First-principles data

| formula | symmetry | functional | remark | net spin moment [μB per atom] | expt. |
|---|---|---|---|---|---|
| GdPd3 | Pm-3m | revPBE+D3 | in its own antiferromagnetic order | 0.00 | saturation moment per atom 1.75 μB (cubic AuCu3 type, 1.8 K, isothermal magnetisation) |
| Ba3Gd2P4S16 | Pbcn | HSE06 | in its own antiferromagnetic order | 0.00 | - |